formula	symmetry	case	functional	remark	result	measured
ordered Cd0.25Hg0.25Zn0.5Te	Pm	-	Stillinger-Weber (force field)	without LO-TO splitting	highest-frequency Γ mode without LO–TO splitting 269 cm⁻¹	-
Cs2NaMnH6	P-3m1	-3% biaxial strain in the (0001) plane	HSE	-	net magnetic moment μ 0.20 μ_B/atom	-
H8Zn3P2O12	P21/c	-	r²SCAN	-	CBM effective mass 0.44 m_0	-
Ag2Li2TiS4	I-42m	-	GGA-PBEsol	-	calculated direct band gap 1.980 eV	-
YScAu2Si2	P3m1	-	rSCAN	-	calculated energy band gap 0.00 eV	-
NbVN2	P-6m2	-	GGA-PBEsol	-	atomic volume 9.6 Å³/atom	-
Pb2NiF6	P-3m1	-	GGA-PBEsol	-	Hill shear modulus 25.97 GPa; E_VRH 70.32 GPa; C11 108.2 GPa; C12 61.96 GPa; C13 64.67 GPa; C33 125.4 GPa	-
CsCdCoH6	P312	-	AM05	doubtful	hole effective mass (harmonic mean over directions) 8.201 m_0	-
In2Ga3Al3As8	P3m1	P3m1 order with 0% unlike pairs	r²SCAN	-	atomic volume 24.2 Å³/atom	-
Mo11Cr	Cmmm	-	r²SCAN	-	atomic volume 15.4 Å³/atom	-
Pb2HgSnS4	Pmm2	-	SevenNet-0 (machine-learned potential)	-	atomic volume 25.2 Å³/atom	-
Sr2AuBiO6	C2/m	-	MACE-MPA-0 (machine-learned potential)	-	softest optical mode frequency at q = 0 (negative if unstable) 64.51 cm⁻¹	-
In5GaSe6	Cm	+2% biaxial strain in the (001) plane, other dimensions held	N12-SX	-	calculated direct band gap 0.984 eV	-
Ni2SiO4	Fd-3m	at 20 GPa	mBJ	-	maximum atom-resolved spin moment 1.759 μB	Ni2SiO4 (Pnma) at ambient pressure: ordered moment 2.08 μB (for Ni, 2 K, neutron powder diffraction)
SnSTe	R-3m	-	SCAN+rVV10	-	formation energy per atom -0.18 eV per atom	-
Lu5BiTe4	Immm	-	PET-OMAD-S (machine-learned potential)	doubtful: it relaxed to a cell whose proportions differ from the given one's by over 8%	formation energy per atom -0.97 eV per atom	-
Rb2Na3Br5	C2/m	-0.5% uniaxial strain along [001]	HSE	-	calculated direct band gap 5.162 eV	-
AgCdPS4	I-4	-	r²SCAN	-	hole effective mass (harmonic mean over directions) 0.786 m_0; Hill shear modulus 10.43 GPa; E_VRH 28.48 GPa; C11 45.40 GPa; C12 23.33 GPa	-
Zr5Te4	I4/m	-1.5% biaxial strain in the (001) plane	CHGNet 0.3.0 (machine-learned potential)	-	atomic volume 25.5 Å³/atom	unstrained Zr5Te4 (I4/m): volume 24.74 Å³/atom (293 K, diffraction)
MgCo2	Fd-3m	spins up-up-down-down	EV93	-	electronic density of states near the Fermi level (within about 0.2 eV) 1.552 states/eV per atom; maximum atom-resolved spin moment 0.691 μB	-
Fe4NiGa2	R-3m	+0.75% biaxial strain in the (0001) plane	GGA-PBEsol	-	out-of-plane strain ε_⊥ for the (0001) orientation -0.410 %	-
TaMoS2Se2	-	atomically thin sheet, +4% uniaxial strain along a shortest lattice vector, other dimensions held	DFT-LDA	doubtful	E_vac − E_F 6.12 eV	-
Lu2ZnSi	P4/mmm	-	GGA-PBEsol	-	calculated energy band gap 0.00 eV	-
Ba2CoKN	P4/mmm	-	PET-OMat-S (machine-learned potential)	without LO-TO splitting	highest-frequency Γ mode without LO–TO splitting 592 cm⁻¹	-
Ga4BPAs4	Imm2	+2% biaxial strain in the (100) plane, other dimensions held	HSE	-	mean nearest-neighbor separation 2.369 Å; shortest Ga nearest-neighbour distance 2.405 Å; distance from gallium to the furthest atom in its first coordination sphere 2.455 Å	-
TaNb5C6	R32	-0.5% biaxial strain in the (0001) plane	PET-MAD-S 1.6 (machine-learned potential)	-	strain energy per atom 1.338 meV atom⁻¹; mean in-plane stress (negative in compression) -3.275 GPa	-
Co3Cu5	P4mm	-	BLYP	doubtful: it includes the strain energy of another functional's geometry	formation energy per atom 0.14 eV per atom	-
UNi4Zn	F-43m	+1.6% biaxial strain in the (001) plane	r²SCAN	-	R at 589 nm 60.56 %; refractive index at a wavelength of 589 nm 3.811; extinction coefficient k at 589 nm 3.938; refractive index at a wavelength of 193 nm 1.345; extinction coefficient k at 193 nm 2.484	-
Ti2AlN	P63/mmc	+1.6% uniaxial strain along [0001]	r²SCAN	-	electronic density of states near the Fermi level (within about 0.2 eV) 0.458 states/eV per atom; strain energy per atom 2.751 meV atom⁻¹; applied uniaxial stress (σ > 0 for tension) 4.205 GPa	-
Zn4O3S	I-42m	+1.6% uniaxial strain along [110]	GGA-PBEsol	-	CBM effective mass 0.12 m_0	-
Nb3CoFe2	P4/mmm	-	r²SCAN	-	R at 589 nm 54.57 %; refractive index at a wavelength of 589 nm 3.408; extinction coefficient k at 589 nm 3.252; refractive index at a wavelength of 193 nm 1.025; extinction coefficient k at 193 nm 2.637	-
CdPbMg2O4	Pmm2	-	HSE	-	calculated energy band gap 2.15 eV	-